Computed values

With DFT (r2SCAN), we obtain for YCu2O4 (#15) (remark: without LO-TO splitting) a highest phonon wavenumber at q = 0 (without LO–TO splitting) of 651 1/cm. Calculations on Ca4GeS5 (#79) with DFT (r2SCAN) (remark: without LO-TO splitting) yield a highest phonon wavenumber at q = 0 (without LO–TO splitting) of 258 1/cm. Calculations on BaZn2Sn2O7 (#139) with DFT (r2SCAN) (remark: without LO-TO splitting) yield a highest phonon wavenumber at q = 0 (without LO–TO splitting) of 736 1/cm. Calculations on fluorite PuO2 with DFT (r2SCAN) (remark: without LO-TO splitting) yield a highest phonon wavenumber at q = 0 (without LO–TO splitting) of 461 1/cm. In the lab, it shows a highest zone-centre phonon of 478 cm⁻¹ (fluorite, ceramic, 298 K, micro-Raman spectroscopy). With DFT (r2SCAN), we obtain for kesterite Ag2ZnGeS4 (I-4) (remark: without LO-TO splitting) a highest phonon wavenumber at q = 0 (without LO–TO splitting) of 373 1/cm. With DFT (r2SCAN), we obtain for wulfenite (PbMoO4) (remark: without LO-TO splitting) a highest phonon wavenumber at q = 0 (without LO–TO splitting) of 884 1/cm. As measured, PbMoO4 (I41/a) has a highest zone-centre phonon of 876 cm⁻¹ (tetragonal wulfenite, powder, Raman spectroscopy). With r²SCAN+rVV10, we obtain for AgRuF7 (#14) (remark: without LO-TO splitting) a highest phonon wavenumber at q = 0 (without LO–TO splitting) of 721 1/cm. With r²SCAN+rVV10, we obtain for Ba2Sr3CaS6 (#12) (remark: without LO-TO splitting) a highest phonon wavenumber at q = 0 (without LO–TO splitting) of 254 1/cm. Calculations on BaCo2Sn2O7 (#12) with r²SCAN+U (remark: without LO-TO splitting) yield a highest phonon wavenumber at q = 0 (without LO–TO splitting) of 737 1/cm. Calculations on SiTe2 (#72) with r²SCAN+rVV10 (remark: without LO-TO splitting) yield a highest phonon wavenumber at q = 0 (without LO–TO splitting) of 411 1/cm. Calculations on TeSe2 (#166) with r²SCAN+rVV10 (remark: without LO-TO splitting) yield a highest phonon wavenumber at q = 0 (without LO–TO splitting) of 227 1/cm. With DFT (r2SCAN), we obtain for BaNiO3-type BaTiS3 (remark: has imaginary modes; without LO-TO splitting) a highest phonon wavenumber at q = 0 (without LO–TO splitting) of 423 1/cm. Experimentally, BaTiS3 (P63/mmc) has a highest zone-centre phonon of 380 cm⁻¹ (Raman at room temperature). With DFT (r2SCAN), we obtain for Lu2O2(O2) (#12) (remark: without LO-TO splitting) a highest phonon wavenumber at q = 0 (without LO–TO splitting) of 914 1/cm. With DFT (r2SCAN), we obtain for half-Heusler LuNiBi (remark: without LO-TO splitting) a highest phonon wavenumber at q = 0 (without LO–TO splitting) of 177 1/cm. Calculations on Cs2LiIr(CN)6 (#225) with DFT (r2SCAN) (remark: has imaginary modes; without LO-TO splitting) yield a highest phonon wavenumber at q = 0 (without LO–TO splitting) of 2243 1/cm. With r²SCAN+U+rVV10, we obtain for cubic perovskite TlMnCl3 (#221) (remark: has imaginary modes; without LO-TO splitting) a highest phonon wavenumber at q = 0 (without LO–TO splitting) of 271 1/cm.